Simulation summary

In3GaAlAs5 (R3m) was studied in MACE-MPA-0+D3(BJ) (machine-learned potential), where its modulus of rigidity (Hill average) equals 23.00 GPa, its Young's modulus (Voigt–Reuss–Hill average) equals 61.35 GPa, its elastic stiffness constant C11 equals 100.4 GPa, its elastic stiffness constant C12 equals 44.95 GPa, its elastic stiffness constant C13 equals 37.04 GPa and its elastic stiffness constant C33 equals 114.2 GPa.

Within PET-MAD-S 1.6 (machine-learned potential), TaNb5N6 (Cm) is found to have a modulus of rigidity (Hill average) of 213.9 GPa, a Young's modulus (Voigt–Reuss–Hill average) of 515.3 GPa, a Poisson's ratio (Hill) of 0.205, an isotropic aggregate V_P of 7.890 km/s, an aggregate shear-wave velocity V_S of 4.808 km/s and a Debye temperature (elastic) of 712.9 K.

Within PET-MAD-S 1.6 (machine-learned potential), Pd2SnSi (Pmn21) is found to have a modulus of rigidity (Hill average) of 46.69 GPa, a Young's modulus (Voigt–Reuss–Hill average) of 123.2 GPa, a Poisson's ratio (Hill) of 0.319, an isotropic aggregate V_P of 4.483 km/s, an aggregate shear-wave velocity V_S of 2.312 km/s and a Debye temperature (elastic) of 299.2 K.

LiMg2Ag (Fm-3m) was studied in MACE-MPA-0 (machine-learned potential), where its modulus of rigidity (Hill average) equals 23.48 GPa, its Young's modulus (Voigt–Reuss–Hill average) equals 59.12 GPa, its elastic stiffness constant C11 equals 55.83 GPa, its elastic stiffness constant C12 equals 33.35 GPa, its elastic stiffness constant C44 equals 38.27 GPa and its Poisson's ratio (Hill) equals 0.259.

Pb5C3Ge2 (Imm2) was studied in PET-OMat-S (machine-learned potential), where its modulus of rigidity (Hill average) equals 25.70 GPa, its Young's modulus (Voigt–Reuss–Hill average) equals 66.48 GPa, its Poisson's ratio (Hill) equals 0.293, its isotropic aggregate V_P equals 3.242 km/s, its aggregate shear-wave velocity V_S equals 1.752 km/s and its Debye temperature (elastic) equals 201.4 K.

Cd2SeTe (R3m) was studied in r2SCAN, where its modulus of rigidity (Hill average) equals 14.67 GPa, its Young's modulus (Voigt–Reuss–Hill average) equals 39.72 GPa, its total energy with respect to the P3m1 structure equals -1.41 meV atom⁻¹, its Poisson's ratio (Hill) equals 0.354 and its isotropic aggregate V_P equals 3.406 km/s.

willemite-II Si3N4 (I-43d) was studied in non-SCC DFTB (tight binding), where its modulus of rigidity (Hill average) equals 148.1 GPa, its Young's modulus (Voigt–Reuss–Hill average) equals 389.0 GPa and its total energy with respect to the P63/m structure equals 18.68 meV atom⁻¹. In the lab, Si3N4 (P63/m) shows a Young's modulus of 300 GPa (ceramic, hot-pressed, fully dense). In the lab, Si3N4 (phase not stated) shows a shear modulus of 123 GPa.

Within rigid-ion Morse (force field), Mg2ZrGeO6 (R3) is found to have a modulus of rigidity (Hill average) of 76.68 GPa, a Young's modulus (Voigt–Reuss–Hill average) of 198.8 GPa, an elastic stiffness constant C11 of 329.1 GPa, an elastic stiffness constant C12 of 135.6 GPa, an elastic stiffness constant C13 of 85.33 GPa and an elastic stiffness constant C33 of 232.2 GPa.

Within SevenNet-0 (machine-learned potential), TiHf3C3N (R3m) is found to have a modulus of rigidity (Hill average) of 131.6 GPa, a Young's modulus (Voigt–Reuss–Hill average) of 336.7 GPa, an elastic stiffness constant C11 of 433.4 GPa, an elastic stiffness constant C12 of 168.2 GPa, an elastic stiffness constant C13 of 175.3 GPa and an elastic stiffness constant C33 of 391.0 GPa.

Cd3ZnS3Se (Pm) was studied in Stillinger-Weber (force field), where its modulus of rigidity (Hill average) equals 39.04 GPa, its Young's modulus (Voigt–Reuss–Hill average) equals 97.46 GPa, its Poisson's ratio (Hill) equals 0.248, its isotropic aggregate V_P equals 4.860 km/s, its aggregate shear-wave velocity V_S equals 2.812 km/s and its Debye temperature (elastic) equals 320.9 K.

rutile-type FeF2 was studied in PBE, where its modulus of rigidity (Hill average) equals 31.64 GPa, its Young's modulus (Voigt–Reuss–Hill average) equals 85.51 GPa, its maximum local spin moment equals 3.313 μB, its Poisson's ratio (Hill) equals 0.351 and its isotropic aggregate V_P equals 5.760 km/s. When it is measured, the ordered moment is 4.05 μB (for Fe, at a low temperature).

Ga6AlP3As4 (R3m) was studied in GFN1-xTB (tight binding), where its modulus of rigidity (Hill average) equals 33.45 GPa, its Young's modulus (Voigt–Reuss–Hill average) equals 85.18 GPa, its elastic stiffness constant C11 equals 113.3 GPa, its elastic stiffness constant C12 equals 40.86 GPa, its elastic stiffness constant C13 equals 33.97 GPa and its elastic stiffness constant C33 equals 119.5 GPa.

Within MACE-MPA-0 (machine-learned potential), LuGaAl2O6 (R3) is found to have a modulus of rigidity (Hill average) of 90.92 GPa, a Young's modulus (Voigt–Reuss–Hill average) of 235.3 GPa, an elastic stiffness constant C11 of 344.9 GPa, an elastic stiffness constant C12 of 156.9 GPa, an elastic stiffness constant C13 of 105.3 GPa and an elastic stiffness constant C33 of 302.0 GPa.

Within GFN1-xTB (tight binding), Bi3Te2Se (P3m1) is found to have a modulus of rigidity (Hill average) of 17.08 GPa, a Young's modulus (Voigt–Reuss–Hill average) of 46.97 GPa, an elastic stiffness constant C11 of 86.63 GPa, an elastic stiffness constant C12 of 46.51 GPa, an elastic stiffness constant C13 of 55.15 GPa and an elastic stiffness constant C33 of 77.10 GPa.

low quartz (SiO2) was studied in MACE-MPA-0 (machine-learned potential), where its modulus of rigidity (Hill average) equals 42.49 GPa, its Young's modulus (Voigt–Reuss–Hill average) equals 90.66 GPa, its total energy with respect to the P3221 structure equals 0.00 meV atom⁻¹, its Poisson's ratio (Hill) equals 0.067, its isotropic aggregate V_P equals 6.067 km/s and its aggregate shear-wave velocity V_S equals 4.133 km/s. In the lab, it shows a shear modulus of 45 GPa (quartz, isotropic polycrystalline average), a Young's modulus of 76 GPa (quartz, single crystal, whisker, tensile along whisker axis), a Poisson's ratio of 0.08 (quartz, isotropic mean value for mineral), a longitudinal speed of sound of 6.05 km/s (quartz) and a transverse speed of sound of 4.05 km/s (from the elastic constants, on a single crystal).

Within SevenNet-0 (machine-learned potential), LaYTi2Se6 (Fm-3m) is found to have a modulus of rigidity (Hill average) of 19.82 GPa, a Young's modulus (Voigt–Reuss–Hill average) of 52.25 GPa, an elastic stiffness constant C11 of 106.3 GPa, an elastic stiffness constant C12 of 18.56 GPa and an elastic stiffness constant C44 of 10.88 GPa.